First-principles data

Zr2CN (Pnnm) / PBEsol / N(E) within ~0.2 eV of E_F: 0.377 states/eV per atom
cubic MoCo2 (No. 227) / PBEsol / softest optical mode frequency at q = 0 (negative if unstable): 38.67 cm⁻¹
Cd5S4Te (I-4) / r2SCAN / crystal density: 5.011 g/cm^3 / mean NN distance: 2.575 Å / cell length a: 9.493 Å / c: 6.015 Å / mean distance between the cadmium site and the 4 closest atoms: 2.606 Å
BaPbC4N4S4 (C2) / r2SCAN (remark: without LO-TO splitting) / top zone-centre optical mode: 2089 cm⁻¹
monoclinic PdAs2 (No. 15) / r2SCAN / formation energy per atom: -0.35 eV per atom
wolframite InNbO4, shear strain of +4.5% between the [100] and [010] directions / CAM-B3LYP / calculated band gap: 8.08 eV
tetragonal RbK2ReO4 (No. 82) / r2SCAN+rVV10 / mean atomic volume: 18.8 Å³ per atom
tetragonal WCo (No. 123) / LDA / N(E) within ~0.2 eV of E_F: 0.583 states/eV per atom / mean carrier speed at the Fermi energy: 5.451 10⁵ m/s
tetragonal HfTi2Pt4P4 (No. 121) / PET-MAD-S 1.6 (machine-learned potential) / bulk modulus K: 126 GPa
monoclinic MgSnSSe (No. 12) / r2SCAN / highest phonon frequency at q = 0 for the cell used in the calculation: 341.6 cm⁻¹
tetragonal La5PdSn2 (No. 139) / vdW-DF-C09 (remark: doubtful: it includes the strain energy of another functional's geometry) / alloy formation enthalpy from the Pm-3m parent compounds Pd3Sn and La3Sn: 16.58 meV per atom
orthorhombic Al3P2As (No. 44), at 1 gigapascals / HSE06 / calculated minimum direct band gap: 2.273 eV
monoclinic Y3LuCo4 (No. 8), at 7.5 gigapascals / PET-MAD-S 1.6 (machine-learned potential) / mean atomic volume: 18.1 Å³ per atom
Cr3Si-type Mo3Pt / WC (remark: doubtful: the average over energy may be far from the value at the Fermi level itself, and can even change the other way) / N(E) within ~0.2 eV of E_F: 1.059 states/eV per atom
tetragonal ordered Mg0.8Zn0.2O (No. 87) / HSE06+BSE / refractive index at λ = 589 nm from the Bethe–Salpeter equation: 1.838
cubic ZrCu2Ga (No. 225), uniaxial strain ε = -1.5% along [111] / PBEsol / mean atomic volume: 14.4 Å³ per atom
CdZn3Se3Te (P3m1), -0.75% uniaxial strain along [11-20] / PBEsol (remark: without LO-TO splitting) / top zone-centre optical mode: 222 cm⁻¹
hexagonal Ti6AgGa (No. 187) / r2SCAN / crystal density: 5.808 g/cm^3 / mean NN distance: 2.813 Å / cell length a: 5.708 Å / c: 4.710 Å / mean distance between the gallium site and the 12 closest atoms: 2.849 Å
rhombohedral LaFeO3 (No. 167), uniaxial strain ε = -3% along [0001] / r2SCAN / cell length a: 5.647 Å / c: 13.04 Å / crystal density: 6.716 g/cm^3 / mean NN distance: 2.084 Å / distance from iron to the closest atom in its first coordination shell: 2.003 Å / longest Fe–neighbour distance in the first coordination sphere: 2.003 Å [observed: unstrained LaFeO3 (orthorhombic perovskite, Pbnm setting, Pnma): density 6.656 g/cm³ (X-ray density)]
tetragonal Ta2Sn (No. 139) / HSEsol (remark: without LO-TO splitting) / top zone-centre optical mode: 204 cm⁻¹
trigonal MgCd5Se2Te4 (No. 156) / PET-OMat-S (machine-learned potential) (remark: without LO-TO splitting) / top zone-centre optical mode: 259 cm⁻¹
InSeO3F (P21/m) / HSE06 / formation energy per atom: -1.43 eV per atom
orthorhombic AgAlO2 (No. 33) / evGW@r2SCAN / calculated band gap: 3.10 eV [observed: band gap 2.83 eV]
ilmenite-type MnGeO3 / rigid-ion Morse (force field) / mean atomic volume: 10.5 Å³ per atom [observed: MnGeO3 (Pbca): volume 12.07 Å³/atom (diffraction)]